| Compound | Space group | System | Functional | Remark | Formation energy [eV/atom] | measured |
|---|---|---|---|---|---|---|
| Ag1 Au9 Cu2 | Cmmm | - | r²SCAN | - | -0.02 | - |
| Ag1 As2 Sc1 | P4/nmm | - | PET-OMat-S (machine-learned potential) | - | -0.61 | - |
| Ag2 Hg1 S3 Si1 Te1 | Cm | - | PET-MAD-S 1.6 (machine-learned potential) | - | -0.35 | - |
| Ni9Pb2Ge | P-3m1 | - | PET-OMat-S (machine-learned potential) | - | 0.03 | - |
| Re1 S1 Se3 W1 | - | 2D slab | PET-OMat-S (machine-learned potential) | - | -0.42 | - |
| Ba1 O4 U1 | Pbcm | - | r²SCAN | - | -3.45 | formation enthalpy -1994 kJ/mol (compiled experimental value) |
| CuSbSe | Pnma | - | LDA | doubtful: it includes the strain energy of another functional's geometry | -0.07 | - |
| Ag1 Ga1 Sr2 | Amm2 | - | MS0 | doubtful: it includes the strain energy of another functional's geometry | -0.33 | - |
| Hf1 Pt7 | I4/mmm | - | r²SCAN+SOC | doubtful: it includes the strain energy of another functional's geometry | -0.57 | - |
| YSc2Al2N5 | C2/m | - | LDA | doubtful: it includes the strain energy of another functional's geometry | -2.06 | - |
| Pt4Cu5Ge | P-1 | - | N12 | doubtful: it includes the strain energy of another functional's geometry | -0.28 | - |
| Fe13In3 | Amm2 | - | GGA-PBEsol | - | 0.14 | - |
| Ca1 O8 P2 Zr1 | C2/m | - | r²SCAN | - | -3.08 | - |
| C2 Mn3 Pt1 V2 | Cm | - | MACE-MPA-0 (machine-learned potential) | - | -0.28 | - |
| Ag1 La2 P4 Pd3 | P-4m2 | - | GGA-PBEsol | - | -0.97 | - |
| Ge1 In1 Te3 | P-31m | 2D slab, 1 layer | r²SCAN | doubtful: it includes the strain energy of another functional's geometry | -0.25 | - |